antifluorite Mg2Ge [Fm-3m] by DD-RSH-CAM => calculated band gap energy E$_{g}$ from DD-RSH-CAM 0.49 eV; vs experiment: band gap = 0.57 eV (optical indirect gap)
WLuN$_{3}$ [C2/c] by G0W0 with spin-orbit coupling => calculated E$_{gap}$ 3.19 eV
V$_{4}$TaHf [F-43m], (211)-oriented surface by r2SCAN => surface formation energy 2.47 J/m^2
Ba3Au3Zn [Cmcm] by r2SCAN+rVV10 => bulk modulus K 39 GPa
Y$_{3}$Ho [P6$_{3}$/mmc], (10-11)-oriented surface by r2SCAN => surface formation energy 1.13 J/m^2
Ag$_{8}$Pt [I4/mmm] by r2SCAN => ΔE$_{f}$ -0.01 eV atom⁻¹
Ir$_{2}$MgY$_{2}$ [Immm] by r2SCAN => γ (most stable face and termination) 1.07 J/m^2, electron work function for the energetically most favorable surface orientation and termination 3.38 eV
HgCu$_{2}$GeSe$_{2}$S$_{2}$ [C2] by r2SCAN+rVV10 => G-modulus 26 GPa, tensile modulus 69 GPa
Ag$_{2}$SiSe$_{3}$ [Cmc2$_{1}$], vanadium-on-Si substitution by r2SCAN+rVV10, against HSE06's band edges => acceptor charge transition level referenced to the VBM 1.00 eV, depth of the defect's deepest level from the nearer band edge 0.49 eV
corundum-type In$_{2}$O$_{3}$ [R-3c], (0001)-oriented surface, on: cation by r2SCAN => adsorption energy E$_{ads}$ of H$_{2}$O on a surface metal or metalloid cation -0.99 eV, adsorption energy E$_{ads}$ of NH$_{3}$ on a surface metal or metalloid cation -1.22 eV, adsorption energy difference (H$_{2}$O minus NH$_{3}$) at a metal or metalloid cation site 0.24 eV
Ti$_{6}$C$_{5}$ [C2/m], Ir in dilute solid solution by r2SCAN => iridium heat of solution 1.49 eV, E$_{sol}$(Ir) at the solubility limit 2.38 eV, misfit volume of Ir -1.8 Å3
MoTiN$_{2}$ [P-6m2] by r2SCAN => mass per unit volume 7.35 g/cm3, E$_{coh}$ 6.05 eV atom⁻¹, electronic DOS g(E$_{F}$) 0.443 per eV per atom
InBi$_{3}$S$_{6}$ [P2$_{1}$/m] by r2SCAN+rVV10 => mass per unit volume 6.33 g/cm3, decomposition energy (negative if stable) 45 meV per atom, E$_{coh}$ 3.35 eV atom⁻¹
Ti$_{3}$Sc$_{2}$O$_{9}$ [C2/m], gap: HSE06, wavelength: 589, thickness: 500 by an independent-particle absorption spectrum (r2SCAN+rVV10, shifted to HSE06's gap) => calculated absorption onset relative to the band gap 0.70 eV, n at 589 nm 2.37, birefringence at a wavelength of 589 nm 0.136
BaLiSb [P6$_{3}$/mmc] by HSE06 => calculated smallest direct band-gap energy E$_{g}$,dir 1.45 eV, calculated energy gap including spin-orbit interaction 1.05 eV
NbHf$_{4}$N$_{5}$ [I4/m], neutral N-site vacancy, N-rich by r2SCAN => defect formation enthalpy ΔH$_{f}$ 2.76 eV
PbAg$_{3}$Se$_{4}$ [I-42m] by r2SCAN+rVV10 => volume per atom 27.4 Å³/atom
B20 TcSi, (210)-oriented surface by r2SCAN => surface formation energy 2.62 J/m^2
SnSrTeO$_{6}$ [P312], start: r²SCAN by G0W0 from r2SCAN => smallest direct quasiparticle gap from G0W0 on top of r2SCAN 5.75 eV, direct QP gap minus fundamental QP gap (G_0W_0 from r2SCAN) 0.15 eV
VCr [Pm-3m], (110) surface, no spin by r2SCAN => surface formation energy 3.17 J/m^2
Al$_{8}$In [I4/mmm] by r2SCAN => G-modulus 28 GPa, tensile modulus 76 GPa
Al$_{5}$Ge [Cmmm], interstitial N atom by r2SCAN => single-atom nitrogen binding energy in the host 1.09 eV, relaxation volume of one N interstitial 12.1 Å3, M$_{tot}$(host cell + one N atom) − M$_{tot}$(host cell) 0.00 μ_B
Hf$_{3}$P [P4$_{2}$/n], (111)-oriented surface by r2SCAN => work function Φ 3.74 eV
In$_{3}$AgAs$_{2}$Te$_{2}$ [P-4m2] by r2SCAN+rVV10 => volume per atom 30.7 Å³/atom
Co$_{2}$Ge [Pnma] by r2SCAN, from the Fermi surface => ⟨ω$_{p}$⟩ 3.26 eV
ErOHSe [P2$_{1}$/m], (001)-oriented surface by r2SCAN+rVV10 (remark: about 0.7 eV more on a face of like energy; 4f levels left out) => electron affinity (semilocal DFT) 2.08 eV, semilocal ionisation potential IP = E$_{vac}$ − E$_{V}$ 4.60 eV
Ca23ZnHf4O32 [Amm2] by r2SCAN0 => total magnetic moment per atom 0.00 μ_B/atom
CuPt$_{17}$La$_{27}$ [P1] by r2SCAN => ΔE$_{f}$ -1.00 eV atom⁻¹
Zn5Te4Se [P3m1] by r2SCAN+rVV10 => calculated E$_{gap}$ 1.03 eV
ordered CdTe$_{0.8}$Se$_{0.2}$ [I-4] by r2SCAN+rVV10 => total magnetic moment per atom 0.00 μ_B/atom
epsilon-FeSi [P2$_{1}$3] by r2SCAN+rVV10 => ΔE$_{f}$ -0.30 eV atom⁻¹; vs experiment: formation enthalpy = -80.33 kJ/mol, or -0.4163 eV/atom (298 K)
ordered PbZr$_{0.75}$Ti$_{0.25}$O$_{3}$ [I4mm] by r2SCAN => total magnetic moment per atom 0.00 μ_B/atom